We ran PET-MAD-S 1.6 (machine-learned potential) on Ga3PAs2 (Imm2) and found that its bulk elastic modulus is 67 GPa.
We ran HSE06 on trigonal LaScO<sub>3</sub> (P3m1, No. 156) and found that its calculated band gap E<sub>g</sub> is 5.18 eV. Experiment gives LaScO3 (Pnma) a band gap of 6.0 eV (onset of optical conductivity).
When triclinic H<sub>2</sub>TeO<sub>3</sub> (P1, No. 1) is calculated with r²SCAN+D3(BJ) (remark: doubtful), the hole effective mass (harmonic mean over directions) is 3.211 m₀.
We ran PBEsol on WTaCN (Pm) and found that its electronic density of states near the Fermi level (within about 0.4 eV) is 0.284 states/eV per atom.
We ran PBEsol on Mg2CdWO6 (Imm2) and found that its volume per atom is 14.9 Å³/atom.
When rhombohedral GeSb<sub>2</sub>Te<sub>4</sub> is calculated with LDA, the elastic stiffness c33 is 52.11 GPa and the elastic stiffness c44 is 35.39 GPa.
We ran PET-MAD-S 1.6 (machine-learned potential) on orthorhombic CuAlSSe (Pmm2, No. 25) and found that its softest optical mode frequency at q = 0 (negative if unstable) is 84.39 cm-1.
When Ga2TeSe (R3m) is calculated with PBE+D3(BJ) (remark: doubtful), the calculated density is 5.288 g/cm3.